Simulation summary

Within DFT-PBEsol, NbTa5C6 (space group C2/m) (-0.8% uniaxial strain along [100]) is found to have a V/N of 10.9 Å3/atom. BiSb3Se3Te3 (space group Cm) was studied in revTPSS (remark: doubtful: the gap is so narrow that the bands may be crossed or inverted), where its theoretical lowest direct bandgap equals 0.131 eV. magnesium titanate (MgTiO3) (space group P4mm) (at 5 GPa) was studied in PBE+U, where its electron effective mass m* equals 0.50 m₀. Within SCAN, ordered In0.5Ga0.5P0.5As0.5 (space group P3m1) (+2.25% uniaxial strain along [0001]) is found to have a theoretical lowest direct bandgap of 0.488 eV. FePtNi6 (space group P4/mmm) was studied in PET-OMat-S (machine-learned potential), where its formation enthalpy equals -0.07 eV/atom. Within PET-OMat-S (machine-learned potential), VTaC2 (space group P4/mmm) is found to have a GH of 190.5 GPa, a Young's modulus (Voigt–Reuss–Hill average) of 471.6 GPa, an elastic modulus C11 of 551.4 GPa, an elastic modulus C12 of 208.2 GPa, an elastic modulus C13 of 136.9 GPa and an elastic modulus C33 of 628.9 GPa. Within DFT-HSE06, Co4ScLiSe8 (space group F-43m) is found to have a theoretical band gap Eg of 1.67 eV. fluorite-type cobalt disilicide was studied in WC, where its mean density of states in a window of roughly ±0.2 eV centred on EF equals 0.339 states/eV per atom and its average Fermi velocity equals 7.522 10⁵ m/s. Ru7Ag3 (space group P-6m2) was studied in SevenNet-0 (machine-learned potential) (remark: without LO-TO splitting), where its highest phonon wavenumber at q = 0 (without LO–TO splitting) equals 250 1/cm. Measurements on Sn0.125Ge0.875 (alloy, Fd-3m) find a band gap of 0.46 eV (film, 295 K, photoluminescence peak). Within DFT-PBEsol, ordered Sn0.125Ge0.875 (space group Amm2) (-2% uniaxial strain along [100]) is found to have a theoretical band gap Eg of 0.00 eV. Within DFT (LDA), ordered PbSi0.5Ge1.5 (space group P3m1) is found to have a mean density of states in a window of roughly ±0.2 eV centred on EF of 0.125 states/eV per atom. GaInTe3 (space group P63/mmc) was studied in DFT-PBE, where its ρ_calc equals 5.669 g/cm^3, its mean nearest-neighbour distance equals 2.859 Å, its lattice constant a equals 4.618 Å, its lattice parameter c equals 18.00 Å and its average distance from the Te site to the atoms in its nearest-neighbour shell equals 2.947 Å.